First-principles data

1. barium metatantalate (P3̄1m, #162), +3% (112̄0) biaxial strain: PBEsol (remark: without LO-TO splitting) highest Γ-point phonon frequency 750 cm-1
2. CsAsSTe (R3m, #160): r²SCAN (remark: without LO-TO splitting) highest Γ-point phonon frequency 234 cm-1
3. B1 indium nitride, [110]–[001] shear strain: +6.75%: MACE-MPA-0 (machine-learned potential) (remark: without LO-TO splitting) highest Γ-point phonon frequency 213 cm-1 [experiment: InN (F-43m): highest zone-centre phonon 457 cm⁻¹ (film, Raman scattering)]
4. AgCuAl₂ (R3m, #160): EAM (force field) (remark: doubtful: it relaxed to a cell whose proportions differ from the given one's by over 8%; without LO-TO splitting) highest Γ-point phonon frequency 268 cm-1
5. Ga₃Al₄Sb₇ (I4̄m2, #119): PET-MAD-S 1.6+D3(BJ) (machine-learned potential) (remark: without LO-TO splitting) highest Γ-point phonon frequency 337 cm-1
6. LiTiPtAl (F4̄3m, #216): PBEsol (remark: without LO-TO splitting) highest Γ-point phonon frequency 443 cm-1
7. MgInNO (Pmc21): LDA (remark: without LO-TO splitting) highest Γ-point phonon frequency 598 cm-1
8. Ga₃NPSb (P3m1, #156): PET-MAD-S 1.6 (machine-learned potential) (remark: without LO-TO splitting) highest Γ-point phonon frequency 572 cm-1
9. TiAl3-type Pd3In (I4/mmm): HSE12s (remark: without LO-TO splitting) highest Γ-point phonon frequency 200 cm-1
10. SrNiMnZn (R3m, #160): PBEsol (remark: without LO-TO splitting) highest Γ-point phonon frequency 267 cm-1
11. BeCu₂BrCl₃ (Cm, #8), -1.6% (010) biaxial strain: GFN1-xTB (tight binding) (remark: without LO-TO splitting) highest Γ-point phonon frequency 564 cm-1
12. RbAu2PS4 (I222), on the lattice of RbAu2PSe4: HSE06 (remark: without LO-TO splitting) highest Γ-point phonon frequency 518 cm-1